MnAu4 (space group I4/m), (110) surface, 4.6 Å film by DFT-PBEsol → average nearest-neighbour interatomic distance 2.684 Å, film thickness measured between the outermost atomic centers 3.232 Å, closest atom–atom distance 2.654 Å
cobalt copper silicide (CoCuSi4) (space group R-3m), (11-20) surface, 5.8 Å film by BLYP (remark: doubtful: it includes the strain energy of another functional's geometry) → specific surface energy 0.65 J/m^2
ordered InSe0.75S0.25 (space group P3m1), neutral Vac_In (site 2 of 4), 32-atom cell by PBE+D3(BJ) → mean radial displacement of the defect's first coordination shell (positive outward) -0.755 Å, maximum host-atom displacement 1.335 Å
titanium nickel silicide (TiNiSi2) (space group Pmmn), (100) surface, 9.6 Å film by DFT (LDA) (remark: doubtful: it includes the strain energy of another functional's geometry) → specific surface energy 1.64 J/m^2
CaPd2P2 (space group I4/mmm), (100) surface, 8.2 Å film by DFT-PBEsol → work function 4.13 eV
Cs2ZrI6 (space group Fm-3m), (111) surface, 6.7 Å film by DFT-PBEsol → EA 3.77 eV
ε-Hf3N2(11-20), 6.4 Å film by DFT-PBE → density of states within about 0.2 eV of the Fermi energy 0.716 states/eV per atom
ordered Sn0.5Ge0.5Se (space group Pmc21), free-standing 2D crystal, 1 layer by DFT (LDA) (remark: doubtful) → ionization energy 4.58 eV
β-Y2Si2O7 (space group C2/m), neutral O interstitial, 33-atom cell, from the pure elements by r²SCAN+D3(BJ) (remark: doubtful: it includes the strain energy of another functional's geometry) → energy of formation 1.31 eV
AlAsPTl (space group P3m1) by DFT-r2SCAN → calculated minimum direct band gap 0.187 eV
B3 AlP, As_P, 1 in 27 by PBE0 → calculated maximum bandgap in the neighbourhood of the Fermi energy 3.157 eV, calculated energy gap between occupied and unoccupied states 3.157 eV; vs measured: undoped AlP (zincblende, F-43m): band gap 2.45 eV (298 K, indirect)
galena (PbS) (space group Fm-3m), (110) surface, 10.6 Å film by DFT-PBE → EA 4.26 eV; vs measured: PbS (Fm-3m): electron affinity 4.6 eV (300 K)
PdSeTe(11-20) (space group P3m1), 3.9 Å film by DFT-PBE → EA 4.06 eV
Cl2ILi3(100) (space group I4/mmm), 9.7 Å film by DFT (LDA) (remark: doubtful: the cell's symmetry or starting geometry may have kept it from a lower structure) → ionization energy 5.02 eV
H3O3Pr (space group P63/m) by DFT-HSE06 → max. atomic spin moment m_s 1.899 μ_B
Pt(001) (space group Fm-3m), 6.0 Å film by WC (remark: doubtful: it includes the strain energy of another functional's geometry) → specific surface energy 2.23 J/m^2; vs measured: Pt (Fm-3m): mean surface energy 2.28 J/m² (polycrystal)
Hf4Sn3 intermetallic (space group P6/mmm) by DFT-PBEsol → formation enthalpy -0.14 eV atom⁻¹
RbBr (space group Pm-3m) by DFT (LDA) → calculated band gap 4.12 eV; vs measured: RbBr (rocksalt, Fm-3m): band gap 7.4 eV
Cu4Zn (space group I4/m), (110) surface, 12.3 Å film by r²SCAN+D4 → calculated band gap 0.00 eV
IrGa3 intermetallic (space group P42/mnm), (100) surface, 16.2 Å film by RPBE → density of states within about 0.2 eV of the Fermi energy 0.317 states/eV per atom
gallium iron oxide (GaFeO3) (space group R32) by DFT-PBE (remark: not the ground state) → unit-cell edge length a 5.110 Å, c-axis length 13.74 Å
ordered GaTe0.5Se0.5 (space group P-3m1), free-standing 2D crystal, 3 layers by DFT-HSE06 → calculated minimum direct band gap 1.595 eV; vs measured: GaTe0.5Se0.5 (alloy, monoclinic, C2/m): band gap 1.8 eV (nanostructure, photoluminescence)
ordered Hg0.5Zn0.5S0.5Se0.5(11-20) (space group P3m1), 8.1 Å film by LAK → EA 4.25 eV
C2SiTi (space group P63mc), Sc_Ti, 1 in 8 by LAK → total magnetic moment per cell 0.998 μ_B, max. atomic spin moment m_s 0.143 μ_B
ordered NbAs0.5P0.5(010) (space group Pc), 19.1 Å film by PET-OMAD-S (machine-learned potential) → specific surface energy 1.98 J/m^2
L12-ordered Fe3Pt(111), 4.3 Å film by vdW-DF-cx → net magnetic moment μ 2.34 μ_B/atom
AlAs2Ga2Sb(100) (space group Imm2), 8.3 Å film by PET-OMat-S (machine-learned potential) → specific surface energy 0.53 J/m^2
ordered PtGe0.5Si0.5(100) (space group Pmma), 7.5 Å film by DFT-PBE → work function 4.86 eV
Bi2BrI5 (space group Cm), neutral Bi interstitial, 24-atom cell, from the pure elements by DFT-PBE (remark: doubtful: it includes the strain energy of another functional's geometry) → energy of formation 1.76 eV
ordered BiSbS0.5Te2.5 (space group C2/m) by PBE+D3(BJ) → formation enthalpy -0.20 eV atom⁻¹
magnesium cobalt oxide (MgCo4O8) (space group R3m), neutral Vac_Co (4-fold site), 26-atom cell by DFT-PBEsol → total magnetic moment per cell 11 μ_B, max. atomic spin moment m_s 2.543 μ_B
CuPt-ordered AlGaAs2 (space group R3m), neutral As-on-Al antisite, 28-atom cell by DFT-PBEsol → calculated maximum bandgap in the neighbourhood of the Fermi energy 0.301 eV, calculated energy gap between occupied and unoccupied states 0.000 eV